Computed values

formula; space group; case; measured; functional; remark; result
zinc blende aluminum phosphide; F-43m; -; a = 5.45 Å (zincblende, 298 K), density = 2.42 g/cm³ (zincblende, 298 K); GGA-PBE; -; "unit-cell parameter a 5.506 Å; ρ 2.306 g/cm³; average nearest-neighbor distance ⟨d_NN⟩ 2.384 Å"
Ga3AlO6; Cm; +1.5% uniaxial strain along [001]; -; GGA-PBE; -; "unit-cell parameter a 12.29 Å; cell parameter along the b axis 3.058 Å; unit-cell edge length c 5.913 Å; ρ 5.118 g/cm³; average nearest-neighbor distance ⟨d_NN⟩ 1.857 Å; shortest bond length from Ga to its first coordination sphere 1.845 Å"
α-cristobalite silica; P41212; -1.5% biaxial strain in the (001) plane; "unstrained SiO2 (cristobalite, P41212): density = 2.26 g/cm³ (X-ray density, phase in fly ash sintered at 1200 C, X-ray diffraction); unstrained SiO2 (α-cristobalite, P41212): a = 4.971, c = 6.928 Å"; GGA-PBEsol; -; "unit-cell parameter a 4.970 Å; unit-cell edge length c 6.998 Å; ρ 2.308 g/cm³; average nearest-neighbor distance ⟨d_NN⟩ 1.620 Å; shortest bond length from Si to its first coordination sphere 1.620 Å; longest Si–neighbour distance in the first coordination sphere 1.621 Å"
ZrW2TiSi4; Pmm2; -; -; DFT-LDA; -; "unit-cell parameter a 2.975 Å; cell parameter along the b axis 7.957 Å; unit-cell edge length c 5.127 Å; ρ 8.471 g/cm³; average nearest-neighbor distance ⟨d_NN⟩ 2.572 Å"
SrNi2As2; I4/mmm; +3% biaxial strain in the (001) plane; unstrained SrNi2As2 (ThCr2Si2-type tetragonal, I4/mmm): a = 4.137, c = 10.188 Å (single crystal, 124 K, single-crystal x-ray diffraction); GGA-PBE; -; "unit-cell parameter a 4.279 Å; unit-cell edge length c 10.16 Å; ρ 6.336 g/cm³; average nearest-neighbor distance ⟨d_NN⟩ 2.589 Å; shortest bond length from Sr to its first coordination sphere 3.320 Å; longest Sr–neighbour distance in the first coordination sphere 4.279 Å"
CaCuOS; Pmmm; at 15 GPa; -; GGA-PBE; -; "unit-cell parameter a 3.301 Å; cell parameter along the b axis 4.092 Å; unit-cell edge length c 4.214 Å; ρ 4.426 g/cm³; average nearest-neighbor distance ⟨d_NN⟩ 2.207 Å; shortest bond length from Ca to its first coordination sphere 2.628 Å"
PbSi2; C2/m; +1.6% biaxial strain in the (001) plane; -; GGA-PBE; -; "unit-cell parameter a 14.09 Å; cell parameter along the b axis 4.259 Å; unit-cell edge length c 5.988 Å; ρ 5.387 g/cm³; average nearest-neighbor distance ⟨d_NN⟩ 2.484 Å; shortest bond length from Pb to its first coordination sphere 2.695 Å"
ZrWSn2Se4S4; C2/m; -; -; r²SCAN; -; "unit-cell parameter a 12.91 Å; cell parameter along the b axis 7.764 Å; unit-cell edge length c 7.238 Å; ρ 5.222 g/cm³; average nearest-neighbor distance ⟨d_NN⟩ 2.539 Å; ∠(a, c) of the conventional cell 123.0 degrees"
CrMo3O12; Pm; +1% uniaxial strain along [010]; -; rVV10; -; "unit-cell parameter a 3.985 Å; cell parameter along the b axis 3.685 Å; unit-cell edge length c 13.80 Å; ρ 4.357 g/cm³; average nearest-neighbor distance ⟨d_NN⟩ 1.750 Å; longest O–neighbour distance in the first coordination sphere 1.956 Å"
In3P2As; Cc; -0.5% uniaxial strain along [001]; -; GGA-PBEsol; -; "unit-cell parameter a 7.274 Å; cell parameter along the b axis 12.63 Å; unit-cell edge length c 7.239 Å; ρ 5.089 g/cm³; average nearest-neighbor distance ⟨d_NN⟩ 2.556 Å; shortest bond length from In to its first coordination sphere 2.542 Å"
Cu2TaNbS6; Pmc21; +1.6% uniaxial strain along [010]; -; GGA-PBE; -; "unit-cell parameter a 3.515 Å; cell parameter along the b axis 12.17 Å; unit-cell edge length c 9.552 Å; ρ 4.821 g/cm³; average nearest-neighbor distance ⟨d_NN⟩ 2.294 Å; shortest bond length from Ta to its first coordination sphere 2.294 Å"
MnFePtNi; Pmm2; +3% biaxial strain in the (010) plane; -; GGA-PBE; doubtful; "unit-cell parameter a 2.807 Å; cell parameter along the b axis 3.455 Å; unit-cell edge length c 5.558 Å; ρ 11.23 g/cm³; average nearest-neighbor distance ⟨d_NN⟩ 2.599 Å; shortest bond length from Ni to its first coordination sphere 2.567 Å"
Sr2ZnN2; I4/mmm; -; a = 3.857, c = 12.935 Å (diffraction); GGA-PBEsol; -; "unit-cell parameter a 3.817 Å; unit-cell edge length c 12.69 Å; ρ 4.827 g/cm³; average nearest-neighbor distance ⟨d_NN⟩ 2.097 Å; shortest bond length from Zn to its first coordination sphere 1.820 Å; longest Zn–neighbour distance in the first coordination sphere 1.820 Å"
Pb2HfTiO6; I4/m; -; -; GGA-PBEsol; -; "unit-cell parameter a 5.638 Å; unit-cell edge length c 8.076 Å; ρ 9.533 g/cm³; average nearest-neighbor distance ⟨d_NN⟩ 2.110 Å; shortest bond length from Hf to its first coordination sphere 2.067 Å; longest Hf–neighbour distance in the first coordination sphere 2.069 Å"
Ga3Al2N5; R3m; -0.75% biaxial strain in the (0001) plane; -; r²SCAN; -; "unit-cell parameter a 3.124 Å; unit-cell edge length c 38.68 Å; ρ 5.077 g/cm³; average nearest-neighbor distance ⟨d_NN⟩ 1.909 Å; shortest bond length from Ga to its first coordination sphere 1.926 Å; longest Ga–neighbour distance in the first coordination sphere 1.960 Å"
AuBi3; P4/mmm; at 2 GPa; -; GGA-PBEsol; -; "unit-cell parameter a 3.115 Å; unit-cell edge length c 12.02 Å; ρ 11.73 g/cm³; average nearest-neighbor distance ⟨d_NN⟩ 2.838 Å; shortest bond length from Bi to its first coordination sphere 2.745 Å; longest Bi–neighbour distance in the first coordination sphere 3.263 Å"
In6AlP7; I-4m2; +1.5% biaxial strain in the (001) plane; -; DFT-LDA; -; "unit-cell parameter a 4.148 Å; unit-cell edge length c 39.67 Å; ρ 4.538 g/cm³; average nearest-neighbor distance ⟨d_NN⟩ 2.503 Å; shortest bond length from Al to its first coordination sphere 2.404 Å; longest Al–neighbour distance in the first coordination sphere 2.404 Å"
Sr3Ru2SnO9; P4/mmm; +2% biaxial strain in the (110) plane; -; GGA-PBE; -; "unit-cell parameter a 4.030 Å; unit-cell edge length c 12.32 Å; ρ 6.043 g/cm³; average nearest-neighbor distance ⟨d_NN⟩ 2.169 Å; shortest bond length from Ru to its first coordination sphere 1.990 Å; longest Ru–neighbour distance in the first coordination sphere 2.027 Å"
Hf3ZrO8; Pm-3m; -; -; r²SCAN; -; "unit-cell parameter a 5.048 Å; ρ 9.742 g/cm³; average nearest-neighbor distance ⟨d_NN⟩ 2.183 Å"
NaLa4NiO8; Cmmm; -; -; PBE+U; -; "unit-cell parameter a 5.511 Å; cell parameter along the b axis 12.74 Å; unit-cell edge length c 5.531 Å"
NaGdTi2O6; Pmn21; -; -; PBE+U; -; "unit-cell parameter a 7.666 Å; cell parameter along the b axis 5.562 Å; unit-cell edge length c 5.388 Å"
HfTiV2O8; Pm; -2% biaxial strain in the (001) plane; -; GGA-PBEsol; -; "unit-cell parameter a 5.742 Å; cell parameter along the b axis 3.722 Å; unit-cell edge length c 9.184 Å; ρ 3.860 g/cm³; average nearest-neighbor distance ⟨d_NN⟩ 1.822 Å; shortest bond length from Hf to its first coordination sphere 1.912 Å"
VReSTe3; P3m1; at 3 GPa; -; r²SCAN+D3(BJ); -; "unit-cell parameter a 3.402 Å; unit-cell edge length c 12.69 Å; ρ 8.511 g/cm³; average nearest-neighbor distance ⟨d_NN⟩ 2.566 Å; shortest bond length from V to its first coordination sphere 2.346 Å; longest V–neighbour distance in the first coordination sphere 2.346 Å"
Ta3Nb2N5; Amm2; -; -; r²SCAN; -; "unit-cell parameter a 2.881 Å; cell parameter along the b axis 2.943 Å; unit-cell edge length c 25.50 Å; ρ 12.27 g/cm³; average nearest-neighbor distance ⟨d_NN⟩ 2.218 Å; shortest bond length from Nb to its first coordination sphere 2.234 Å"
Pt3Ag; Cmmm; -1% uniaxial strain along [001]; -; GGA-PBEsol; -; "unit-cell parameter a 5.568 Å; cell parameter along the b axis 8.032 Å; unit-cell edge length c 2.719 Å; ρ 18.93 g/cm³; average nearest-neighbor distance ⟨d_NN⟩ 2.719 Å; shortest bond length from Pt to its first coordination sphere 2.719 Å"
Hf3Zr2S10; C2/m; +1% uniaxial strain along [010]; -; PBE+D3(BJ); -; "unit-cell parameter a 31.22 Å; cell parameter along the b axis 3.650 Å; unit-cell edge length c 5.730 Å; ρ 5.283 g/cm³; average nearest-neighbor distance ⟨d_NN⟩ 2.538 Å; shortest bond length from Zr to its first coordination sphere 2.555 Å"
CaPrMnO4; Aem2; -; -; PBE+U; -; "unit-cell parameter a 5.583 Å; cell parameter along the b axis 5.402 Å; unit-cell edge length c 12.29 Å"
Cd3Mg4O7; Imm2; -; -; r²SCAN; -; "unit-cell parameter a 3.341 Å; cell parameter along the b axis 23.58 Å; unit-cell edge length c 4.831 Å; ρ 4.767 g/cm³; average nearest-neighbor distance ⟨d_NN⟩ 2.019 Å; shortest bond length from Cd to its first coordination sphere 2.194 Å"
GaNbS2Se2; -; sheet; -; GGA-PBE; -; "unit-cell parameter a 3.566 Å; cell parameter along the b axis 6.606 Å; average nearest-neighbor distance ⟨d_NN⟩ 2.409 Å; vertical distance between the top and bottom atoms 3.169 Å"
cubic cesium iodide; -; -; a = 4.57 Å (298 K), density = 4.51 g/cm³ (298 K, unactivated); GGA-PBE; -; "unit-cell parameter a 4.670 Å; ρ 4.236 g/cm³; average nearest-neighbor distance ⟨d_NN⟩ 4.044 Å"
InGaScAlO6; R3; -0.5% uniaxial strain along [0001]; -; GGA-PBEsol; -; "unit-cell parameter a 5.175 Å; unit-cell edge length c 13.68 Å; ρ 5.534 g/cm³; average nearest-neighbor distance ⟨d_NN⟩ 1.964 Å; shortest bond length from Ga to its first coordination sphere 1.964 Å; longest Ga–neighbour distance in the first coordination sphere 2.110 Å"
LiBiTeO6; Imma; -; -; r²SCAN; -; "unit-cell parameter a 7.282 Å; cell parameter along the b axis 7.338 Å; unit-cell edge length c 10.39 Å; ρ 5.260 g/cm³; average nearest-neighbor distance ⟨d_NN⟩ 2.007 Å"